{"compound": "Hf5GaSn3", "space_group": "P63/mcm", "system": "-1.5% uniaxial strain along [1-100], other dimensions held", "method": "r²SCAN", "electronic DOS in a window of about ±0.4 eV centered on the Fermi energy [states/eV per atom]": 0.503}
{"compound": "rock-salt LaSb", "space_group": "Fm-3m", "method": "GGA-PBEsol", "electronic DOS in a window of about ±0.4 eV centered on the Fermi energy [states/eV per atom]": 0.205}
{"compound": "AlRu₂Mn", "space_group": "I4/mmm", "method": "GGA-PBEsol", "electronic DOS in a window of about ±0.4 eV centered on the Fermi energy [states/eV per atom]": 0.452, "largest atomic spin magnetic moment [μ_B]": 2.414}
{"compound": "Sn₆Mn₆Sc", "space_group": "P6/mmm", "system": "ferromagnetic (0001) sheets with alternating magnetization", "method": "r²SCAN", "electronic DOS in a window of about ±0.4 eV centered on the Fermi energy [states/eV per atom]": 0.610, "largest atomic spin magnetic moment [μ_B]": 2.835, "observed": "Sn6Mn6Sc (P6/mmm): ordered moment = 2.15 μB (for Mn, roughly, at 2 K, by neutron diffraction)"}